At the DFT (PBEsol) level, tetragonal TlCs$_4$ICl$_4$ (space group I4/m) shows a formation energy of -1.74 eV per atom.
According to vdW-DF, cubic CdO (cadmium(II) oxide) (space group Fm$\bar{3}$m) has a V/N of 14.2 Å^3/atom. When CdO (Fm-3m) is measured, the volume is 12.94 Å³/atom (diffraction).
At the rVV10 level, trigonal Pt$_2$ZrSe$_6$ (space group P$\bar{3}$m1) (external pressure of 8 GPa) (remark: without LO-TO splitting) shows a highest Γ-point phonon frequency of 263 cm-1.
According to M06-HF, MgP4 (space group P21/c) (at 2.5 GPa) has a calculated lowest direct band-gap energy E$_{dir}$ of 5.182 eV.
According to HISS, rhombohedral SnPb$_4$S$_4$Se (space group R$\bar{3}$m) (-1% biaxial strain parallel to (0001)) has a V/N of 26.2 Å^3/atom.
According to r2SCAN meta-GGA, trigonal Ni$_2$SrF$_6$ (space group P$\bar{3}$1m) has a min. optical phonon freq. at Γ (imag. as negative) of 103.3 cm-1.
At the PET-OMat-S (machine-learned potential) level, Sn4SSe2Te (space group Cmmm) shows a bulk modulus of 45 GPa.
According to rVV10, monoclinic ordered GeS$_{0.5}$Te$_{1.5}$ (space group Cm) (lattice fixed to that of Si$_2$STe$_3$) has a min. optical phonon freq. at Γ (imag. as negative) of 46.80 cm-1.
At the DFT (PBEsol) level, rhombohedral CuPd (space group R$\bar{3}$m) (lattice fixed to that of PdAg) shows a density of states N(E) averaged over approximately E$_F$ ± 0.2 eV of 0.556 states/eV per atom, an average v$_F$ of 5.818 10⁵ m/s, a direction-averaged Drude plasma frequency of 6.102 eV, an ω$_p$ (basal plane) of 6.360 eV, a free-carrier plasma energy in the c direction of 5.550 eV and a mean ρ$_0$ × λ over crystal directions of 8.622 10⁻¹⁶ Ω m².
At the HSE06 hybrid DFT level, orthorhombic CuPdPtCr (space group F222) shows a calculated bandgap of 0.00 eV.
According to r2SCAN meta-GGA, monoclinic CdRbCs$_2$F$_6$ (space group C2/m) has a min. optical phonon freq. at Γ (imag. as negative) of 18.21 cm-1.
According to PET-OMat-S (machine-learned potential), trigonal NaKTeBr$_6$ (space group P312) has a bulk modulus of 9 GPa.
At the DFT-LDA level, Ti2AgAu5 (space group Cmmm) (remark: doubtful: it includes the strain energy of another functional's geometry) shows a formation energy of -0.29 eV per atom.
According to rVV10, hexagonal LaFBr$_2$ (space group P6$_3$/mmc) (under uniaxial strain of +1.5% in the [11$\bar{2}$0] direction) (remark: without LO-TO splitting) has a highest Γ-point phonon frequency of 301 cm-1.
According to DFT (PBEsol), tetragonal RuNb$_2$ (space group I4/mcm) (remark: without LO-TO splitting) has a highest Γ-point phonon frequency of 270 cm-1.
According to vdW-DF-cx, hexagonal ordered NbSe$_{0.75}$S$_{0.25}$ (space group P$\bar{6}$m2) (external pressure of 15 GPa) (remark: doubtful: the average over energy may be far from the value at the Fermi level itself, and can even change the other way) has a density of states N(E) averaged over approximately E$_F$ ± 0.2 eV of 0.506 states/eV per atom.
According to DFT-LDA, Fe2PbO4 (space group Fd-3m) (remark: not the ground state) has a magnetization M of 1.26 μB per atom.
According to r2SCAN meta-GGA, tetragonal PbSiGe$_6$ (space group I$\bar{4}$) (remark: without LO-TO splitting) has a highest Γ-point phonon frequency of 363 cm-1.
At the HSE06 hybrid DFT level, trigonal V$_3$Ti$_2$S$_4$Se$_6$ (space group P3m1) shows a maximum site-projected spin moment of 1.666 μ_B.
According to PBEsol+SOC, tetragonal Al$_4$CuPd$_2$ (space group P4/mmm) (remark: doubtful: it includes the strain energy of another functional's geometry) has a formation energy of -0.59 eV per atom.
According to r2SCAN meta-GGA, tetragonal Ga$_2$Cd$_2$Sr (space group I4/mmm) has a ρ × λ parallel to the c axis of 11.38 10⁻¹⁶ Ω m².
At the DFT (PBEsol) level, rhombohedral ordered Cd$_{0.6}$Zn$_{0.4}$Te (space group R3m) shows a hole eff. mass (directional harmonic avg.) of 0.167 mₑ, a shear modulus (VRH average) of 16.79 GPa, a Young's modulus E in the Hill approximation of 44.67 GPa, a c$_{11}$ of 68.70 GPa and a c$_{12}$ of 31.38 GPa.
According to DFT (PBEsol), cubic InCuPt$_2$ (space group Fm$\bar{3}$m) has a density of states N(E) averaged over approximately E$_F$ ± 0.2 eV of 0.446 states/eV per atom, an average v$_F$ of 7.266 10⁵ m/s, a direction-averaged Drude plasma frequency of 7.005 eV, a mean ρ$_0$ × λ over crystal directions of 8.348 10⁻¹⁶ Ω m² and an E − E(I4/mmm) of 82.30 meV per atom.
According to HSE06 hybrid DFT, cubic SnFe$_2$Mn (space group Fm$\bar{3}$m) (remark: not the ground state; doubtful) has a min. optical phonon freq. at Γ (imag. as negative) of -304.3 cm-1.